[PBE] GeSiC2 in R3m, (11-20) surface, 7.9 Å film: work function Φ = 4.64 eV
[r2SCAN] Li4SeS3 in P3m1: electron effective mass m* = 0.49 mₑ
[LDA] Sb2SeTe2 in R3m, free-standing 2D crystal, 1 layer (remark: doubtful): CBM depth below vacuum = 4.74 eV
[rev-vdW-DF2] Sc2Se2Te in R-3m, sheet, 3 layers: computed E_gap = 1.00 eV
[PBEsol] Cd2HgSeTe2 in P3m1, (11-20) surface, 9.0 Å film: computed E_gap = 1.04 eV
[LDA] alpha-cristobalite SiO2(100) slab in P41212, 7.6 Å film: CBM depth below vacuum = 2.07 eV [experiment: SiO2 (amorphous): electron affinity = 0.9 eV (300 K, approximate)]
[HSE06@PBE] PtPdSe2S2 in P21/c, (010) surface, 5.6 Å film: computed E_gap = 0.60 eV
[PBEsol] Hf3VN4 in R-3m, Zr dopant on a Hf site (Zr_{Hf}) (site 1 of 2), 16.7% Zr: cell parameter a = 3.135 Å, lattice parameter c = 30.15 Å, mean dopant-site bond length (CN = 6) = 2.250 Å, relative change in mean atomic volume = 0.523 %
[MACE-MPA-0 (machine-learned potential)] SmScIr4 in F-43m: volume = 17.8 Å³/atom
[optB86b-vdW] rock salt InN(110) slab in Fm-3m, 11.5 Å film: work function Φ = 4.65 eV
[PBE0@PBE] 3R-MoTe2 in R3m, sheet, 4 layers (remark: doubtful): ionization energy = 5.24 eV [experiment: MoTe2 (P63/mmc): ionisation energy = 4.9 eV ((0001) face, photoemission)]
[HSE06@PBE] Cd2HgSTe2(010) slab in Imm2, 4.5 Å film: computed E_gap = 1.87 eV
[HSE06@PBE] NaNbCl6 in P21/c: computed E_gap = 3.87 eV
[PET-OMat-S+D3(BJ) (machine-learned potential)] LiSbBr4 in R-3m, neutral Br vacancy (next to 3 Li), 24-atom cell, from the pure elements: ΔEf = -2.59 eV
[LDA] EuRu4P12 in Im-3, Os substituting for Ru, 1 in 8: M_tot per cell = 13.26 μB, maximum site-projected spin moment = 6.563 μB
[PBEsol] double perovskite Cs2AgInBr6 in Fm-3m: computed maximum bandgap in the neighbourhood of the Fermi energy = 0.299 eV, computed occupied-unoccupied gap = 0.000 eV [experiment: optical gap = 2.36 eV (powder, diffuse reflectance)]